DFT results

| compound | symmetry | system | method | remark | volume [Å³ per atom] | expt. |
|---|---|---|---|---|---|---|
| rhombohedral ordered MgZr₀.₅Ti₀.₅O₃ | No. 146 | +1.2% biaxial strain in the (11-20) plane | DFT-PBEsol | - | 10.9 | - |
| CdHgZn2Te4 | Pm | - | DFT-PBEsol | - | 31.0 | - |
| CuAg2NbS3Te | Cm | Cm order with 67% unlike pairs | DFT (r2SCAN) | - | 26.1 | - |
| tetragonal Cr-Mn-Al compound Cr₂Mn₃Al | No. 123 | +1.5% biaxial strain in the (100) plane | DFT-PBEsol | - | 11.3 | - |
| CF2OS | P21/c | - | vdW-DF2 | - | 15.2 | - |
| Y2Cu4As5 | I4/mmm | - | DFT-PBEsol | - | 17.2 | - |
| rhombohedral ZnInPTe | No. 160 | - | DFT (LDA) | - | 26.3 | - |
| monoclinic Zr₂HfTaC₂N₂ | No. 12 | - | SevenNet-0 (machine-learned potential) | - | 12.1 | - |
| Heusler FeCo2Ge | Fm-3m | +1% biaxial strain in the (001) plane | DFT-PBEsol | - | 11.3 | - |
| rhombohedral TiV₃C₃ (titanium vanadium carbide) | No. 160 | - | DFT (r2SCAN) | - | 10.2 | - |
| tetragonal Ti-Pt-Al compound TiPt₂Al | No. 123 | - | hybrid DFT (HSE06) | - | 14.6 | - |
| monoclinic ordered WTe₁.₇₅S₀.₂₅ | No. 6 | -0.75% biaxial strain in the (001) plane | r2SCAN+D3(BJ) | - | 24.9 | - |
| Al2PAs | I-42d | - | DFT-PBEsol | - | 21.7 | - |
| ε-iron monosilicide | - | - | DFT-PBEsol | - | 10.7 | - |
| monoclinic La₂Sc₄As₂S | No. 8 | - | DFT (r2SCAN) | - | 24.2 | - |
| rhombohedral ZnPbO₃ (zinc lead oxide) | No. 155 | R32 order with 57% unlike pairs | MACE-MPA-0 (machine-learned potential) | - | 12.9 | - |
| Sr2In | P-62m | - | DFT (r2SCAN) | - | 40.3 | - |
| purple gold (AuAl₂) | - | - | SCAN | - | 17.7 | volume 18.00 Å³/atom (diffraction) |
| tetragonal Fe-Al compound Fe₇Al | No. 139 | - | DFT (r2SCAN) | doubtful | 11.9 | - |
| δ-titanium dihydride | - | +2% uniaxial strain along [110] | PET-MAD-S 1.6 (machine-learned potential) | - | 7.2 | unstrained TiH2 (Fm-3m): volume 7.42 Å³/atom (diffraction) |
| monoclinic Hf₂N₂O | No. 12 | - | DFT-PBEsol | - | 11.6 | - |
| PbTi3O7 | P21/m | -3% uniaxial strain along [010] | DFT-PBEsol | - | 12.0 | - |
| cubic Cs₂NpCl₆ (cesium neptunium chloride) | No. 225 | - | DFT (r2SCAN) | - | 33.7 | - |
| CoPt2Ni5 | I4/mmm | - | EAM (force field) | - | 11.7 | - |